[DFT-r2SCAN] CuAgC4N6 in Amm2, +2% biaxial strain in the (001) plane: a = 32.51 angstrom, b-axis lattice constant = 3.560 angstrom, length of lattice vector c = 5.850 angstrom, crystal density = 2.977 g/cm^3, mean nearest-neighbour distance = 1.313 angstrom, shortest Ag–X distance (X in the first shell) = 2.032 angstrom
[DFT-PBEsol] FePd2Ni in P2/m: a = 4.504 angstrom, b-axis lattice constant = 2.676 angstrom, length of lattice vector c = 4.618 angstrom, crystal density = 10.41 g/cm^3, mean nearest-neighbour distance = 2.608 angstrom, lattice angle β of the conventional cell = 110.2 degrees
[DFT-r2SCAN] MgSn2As2 in R-3m: a = 4.059 angstrom, length of lattice vector c = 25.38 angstrom, crystal density = 5.662 g/cm^3, mean nearest-neighbour distance = 2.781 angstrom
[DFT-PBEsol] Ta3Nb4Fe in P4/mmm, spins ferromagnetic: a = 3.210 angstrom, length of lattice vector c = 12.91 angstrom, crystal density = 12.11 g/cm^3, mean nearest-neighbour distance = 2.763 angstrom
[DFT-r2SCAN] Mo5Rh3Ni2 in Cm, at 10 gigapascals: a = 9.936 angstrom, b-axis lattice constant = 2.656 angstrom, length of lattice vector c = 10.25 angstrom, crystal density = 11.15 g/cm^3, mean nearest-neighbour distance = 2.577 angstrom, average of the 12 shortest interatomic distances from the Rh site = 2.672 angstrom
[DFT-PBEsol] Hf5Ru4Co in P4/mmm: a = 3.200 angstrom, length of lattice vector c = 15.85 angstrom, crystal density = 13.86 g/cm^3, mean nearest-neighbour distance = 2.757 angstrom
[r2SCAN+rVV10] VSnS2Se2 in C2/m: a = 13.28 angstrom, b-axis lattice constant = 3.547 angstrom, length of lattice vector c = 6.379 angstrom, crystal density = 4.905 g/cm^3, mean nearest-neighbour distance = 2.478 angstrom, lattice angle β of the conventional cell = 118.1 degrees
[DFT-r2SCAN] Ti3MoPd2 in P-3m1, at 8 gigapascals: a = 4.394 angstrom, length of lattice vector c = 10.70 angstrom, crystal density = 8.399 g/cm^3, mean nearest-neighbour distance = 2.634 angstrom, shortest Pd–X distance (X in the first shell) = 2.630 angstrom, longest Pd bond length in the first coordination shell = 2.719 angstrom
[DFT-r2SCAN] SrNi2P2 in I4/mmm, (110) in-plane biaxial strain of +1.2%: a = 3.888 angstrom, length of lattice vector c = 11.26 angstrom, crystal density = 5.208 g/cm^3, mean nearest-neighbour distance = 2.429 angstrom, shortest P–X distance (X in the first shell) = 2.232 angstrom, longest P bond length in the first coordination shell = 2.232 angstrom
[DFT-HSE06] ordered CuIn0.5Ga0.5S2 in I-42m, at 1.5 gigapascals: a = 5.408 angstrom, length of lattice vector c = 10.81 angstrom, crystal density = 4.620 g/cm^3, mean nearest-neighbour distance = 2.315 angstrom, shortest Cu–X distance (X in the first shell) = 2.311 angstrom, longest Cu bond length in the first coordination shell = 2.311 angstrom
[DFT-PBEsol] MnBeSe2 in P-4m2, spins parallel: a = 3.796 angstrom, length of lattice vector c = 5.678 angstrom, crystal density = 4.503 g/cm^3, mean nearest-neighbour distance = 2.317 angstrom
[r2SCAN+D3(BJ)] C6H8N2O2 in P2_1/c, (001) in-plane biaxial strain of +1.2%: a = 4.006 angstrom, b-axis lattice constant = 8.997 angstrom, length of lattice vector c = 8.723 angstrom, crystal density = 1.513 g/cm^3, mean nearest-neighbour distance = 1.163 angstrom, shortest N–X distance (X in the first shell) = 1.286 angstrom [experiment: C6H8N2O2 (P21/c): a = 3.997, b = 8.918, c = 8.925 Å (single crystal, 173 K, single-crystal X-ray diffraction, on the paper's own axes)]